First-principles data

Task: estimate the DFT-PBEsol result for Ta2N (space group P-31m).
Answer: E_form -1.06 eV atom⁻¹
Experiment gives it a formation enthalpy of -270.7 kJ/mol (298.15 K, combustion bomb calorimetry).

Q: What does DFT-r2SCAN give for Au5Cd8 (space group I-43m)?
A: The E_form is -0.16 eV atom⁻¹.

Q: What does optB86b-vdW give for InOI (space group Pmmn)?
A: The E_form is -1.14 eV atom⁻¹.

Task: estimate the DFT-r2SCAN result for NaCd(SCN)3 (space group P6_3/m).
Answer: E_form -0.08 eV atom⁻¹

Q: What does DFT-PBEsol give for ZnCN2 (space group P4_2/mmc)?
A: The E_form is -0.04 eV atom⁻¹.

Task: estimate the DFT-r2SCAN result for RbIr4Si3 (space group P4/mmm).
Answer: E_form -0.50 eV atom⁻¹

Task: estimate the r2SCAN+rVV10 result for Cs3Mg2Cl7 (space group I4/mmm).
Answer: E_form -2.35 eV atom⁻¹

Q: What does r2SCAN+rVV10 give for Na3Cl (space group P4/mmm)?
A: The E_form is -0.93 eV atom⁻¹.

Task: estimate the r2SCAN+rVV10 result for CaPdCuAl3 (space group P-6m2) (no spin).
Answer: E_form -0.55 eV atom⁻¹

Q: What does DFT-r2SCAN give for corundum-type In2O3 (space group R-3c)?
A: The E_form is -1.83 eV atom⁻¹.
Experimentally, it has a formation enthalpy of -925.92 kJ/mol, or -1.9193 eV/atom (α, 298 K).

Task: estimate the r2SCAN+rVV10 result for YBiBr6 (space group R3).
Answer: E_form -1.47 eV atom⁻¹

Task: estimate the r2SCAN+U result for Li3FeMoO5 (space group P-1).
Answer: E_form -2.06 eV atom⁻¹